First-principles data

- C<sub>16</sub>H<sub>12</sub>Cl<sub>4</sub>N<sub>2</sub> (P2<sub>1</sub>/c): r2SCAN+rVV10 volume 11.2 Å³/atom
- Na<sub>5</sub>PuO<sub>4</sub> (C2/m): DFT (r2SCAN) volume 16.8 Å³/atom
- Ga2Sn3 (I4/mmm): DFT (r2SCAN) volume 23.7 Å³/atom
- Sr<sub>2</sub>Pd<sub>3</sub>AuGe<sub>4</sub> (P-4m2): DFT (r2SCAN) volume 20.1 Å³/atom
- Mg<sub>2</sub>Ni<sub>2</sub>Ga (C2/c): DFT (r2SCAN) volume 15.1 Å³/atom
- Cr<sub>3</sub>CoPd<sub>12</sub> (P4/mmm): DFT (r2SCAN) volume 14.6 Å³/atom
- Ti5NiRh4 (P4/mmm): DFT (r2SCAN) volume 14.5 Å³/atom
- K<sub>2</sub>MgHfSe<sub>4</sub> (P2/m): r2SCAN+rVV10 volume 25.6 Å³/atom
- NaY<sub>2</sub>OsO<sub>6</sub> (P2<sub>1</sub>/c): DFT (r2SCAN) volume 12.3 Å³/atom
- Ca<sub>3</sub>La<sub>2</sub>Sn<sub>4</sub> (P2<sub>1</sub>/c): DFT (r2SCAN) volume 31.3 Å³/atom
- LaNi<sub>2</sub> (C2/m): DFT (r2SCAN) volume 18.5 Å³/atom; vs experiment: LaNi2 (Fd-3m): volume = 15.86 Å³/atom (diffraction)
- NbVO<sub>4</sub> (C2/c): r2SCAN+U volume 10.2 Å³/atom